Simulation summary

Compound	Symmetry	System	experiment	Functional	Remark	Result
SmRhBi	Pnma	(101) surface, slab: large	-	RPBE	-	adsorption energy of OOH by RPBE 2.68 eV
MnIn7V8O32	P-1, no. 2	-	-	HSE06 hybrid DFT	the magnetic order is undecided	magnetic moment 0.08 μB per atom
In3O4	Fd-3m, no. 227	-	-	r2SCAN meta-GGA	-	density 6.82 g/cm³; energy above competing phases 116 meV/atom; cohesive energy 4.28 eV/atom; states at Fermi level 0.19 per eV per atom
AgSbTe2	R-3m	(10-14) surface	-	r²SCAN+rVV10	-	surface energy 0.40 J/m²
CeAgSb2	P4/nmm, no. 129	-	-	r2SCAN meta-GGA	the magnetic order is undecided	lead of parallel spins over the best other order -3 meV per magnetic atom
Hf4C2N	C2/m, no. 12	-	-	r2SCAN meta-GGA	-	magnetic moment 0.00 μB per atom
CuSnF6	P-1, no. 2	-	volume 13.44 Å³/atom (diffraction)	r²SCAN+rVV10	-	volume 12.5 Å³ per atom
MgBe2As2	P-3m1, no. 164	-	-	r²SCAN+rVV10	-	bulk modulus 83 GPa
MgO	-	no spin	MgO (Fm-3m): volume 9.34 Å³/atom (300 K, diffraction)	r2SCAN meta-GGA	-	volume 9.3 Å³ per atom
TaIrSi	Pnma	-	-	r²SCAN+rVV10	-	shear modulus 143 GPa; Young's modulus 368 GPa
GdV3O9	P2_1/m, no. 11	-	-	r²SCAN+rVV10	-	calculated band gap 1.20 eV
Cd2Ge2AsP3	C2, no. 5	Cu_Cd defect	-	the study of a defect (r²SCAN, against HSE06's band edges)	-	defect's formation energy in mid-gap, under the growth that favours it 0.35 eV; defect's formation energy in mid-gap on its cheapest site, under the growth that favours it 0.35 eV